First-principles data

We ran r2SCANh on NaMnO2 [I41/amd] and found that its maximum local magnetic moment is 3.28 Bohr magnetons, its saturation magnetisation μ_0M_s is 0.00 T and its energy by which FM order is favored over the best competing order is -44 meV per magnetic atom. In the lab, NaMnO2 (C2/m) shows an ordered moment of 2.92 μB (for Mn, neutron powder diffraction).
When SnGe2N4 [I-4] is calculated with r²SCAN, the mean atomic volume is 13.3 Å³/atom.
We ran DD-r2SCANH with spin-orbit coupling on Ba3Lu4O9 [R3] and found that its computed electronic band gap is 6.11 eV. As measured, Ba3Lu4O9 (R3) has a band gap of 5.64 eV (powder, diffuse reflectance).
When tetragonal BaOsIr$_5$P$_2$ (barium osmium iridium phosphide) [P4/mmm, No. 123] is calculated with r²SCAN, the magnetic moment is 0.00 μ_B/atom.
We ran HSE06 on Rb2TaSbO6 [P-6m2] and found that its computed electronic band gap is 4.30 eV.
We ran PBE on orthorhombic CaNb$_2$O$_4$ (calcium niobium oxide) [Pnnm, No. 58] and found that its computed electronic band gap is 1.20 eV.
We ran r²SCAN on monoclinic CuMnO$_5$P [C2/c, No. 15] and found that its magnetic moment is 0.38 μ_B/atom.
When orthorhombic Cs$_2$O$_4$SiZn [Cmc2$_1$, No. 36] is calculated with r²SCAN, the ΔE$_f$ is -2.30 eV atom⁻¹.